DFT results

antiperovskite InSc3C / r2SCAN+rVV10 / calculated band-gap energy: 0.0 eV
Hg24Cd7MoSe32 [Cm] / r2SCAN+rVV10 / calculated band-gap energy: 0.0 eV
CdCaO2 [P4/mmm] / r2SCAN+rVV10 / calculated band-gap energy: 1.0 eV [observed: Cd0.5Ca0.5O (alloy, Fm-3m): optical gap = 2.83 eV]
InClF2 [P4_2/mnm] / DD-r2SCANH with spin-orbit coupling / calculated band-gap energy: 6.4 eV
Ag6ScF12 [R-3] / DFT-HSE06 / calculated band-gap energy: 0.2 eV
TiFeBiSrO6 [R3] / DFT-r2SCAN / calculated band-gap energy: 2.0 eV
Al4PbCaO8 [Imm2] / G0W0 with spin-orbit coupling / calculated band-gap energy: 5.9 eV
SiAs4Se8 [F-43m] / DFT-HSE06 / calculated band-gap energy: 1.0 eV
Ca16GaGe15O48 [P-1] / r2SCANh / calculated band-gap energy: 0.0 eV
K2LiGaAs2 [Cmce] / r2SCAN+rVV10 / calculated band-gap energy: 1.3 eV
Ba3SiS5 [Pnma] / G0W0 with spin-orbit coupling / calculated band-gap energy: 4.5 eV
MoAlB MAB phase [Cmcm] / DFT-r2SCAN / calculated band-gap energy: 0.0 eV [observed: band gap = 0 eV (metallic, no gap)]
Ga16Co47V [Fmm2] / DFT-r2SCAN / calculated band-gap energy: 0.0 eV
CdGe2O5 [P-1] / DFT-HSE06 / calculated band-gap energy: 3.6 eV
BaTa2O6 [P-31m] / B3LYP / calculated band-gap energy: 6.2 eV [observed: BaTa2O6 (orthorhombic): band gap = 4.1 eV]
TaLu12Sb3O28 [C2/m] / r2SCANh / calculated band-gap energy: 4.8 eV
GeAsSe [Pnna] / an optimally tuned hybrid with spin-orbit coupling / calculated band-gap energy: 2.5 eV
AlSrH5 [Pnma] / DFT-r2SCAN / calculated band-gap energy: 3.6 eV
InYSe2 [R-3m] / DFT-HSE06 / calculated band-gap energy: 1.2 eV
ordered ZnTe0.5Se0.5 [R3m] / DD-r2SCANH with spin-orbit coupling / calculated band-gap energy: 1.5 eV [observed: ZnTe0.5Se0.5 (alloy, F-43m): band gap = 2.3 eV]
Bi2TlCa [P4/mmm] / DFT-r2SCAN / calculated band-gap energy: 0.0 eV
ordered CuGa0.5Al0.5Te2 [I-4] / DD-r2SCANH with spin-orbit coupling / calculated band-gap energy: 1.3 eV [observed: CuGa0.5Al0.5Te2 (alloy, I-42d): band gap = 1.42 eV (nanostructure)]
BiAl7C32N16H32Br24 [C2] / DFT-HSE06 / calculated band-gap energy: 2.9 eV
SnSrN2 [Pna2_1] / DFT-HSE06 / calculated band-gap energy: 2.5 eV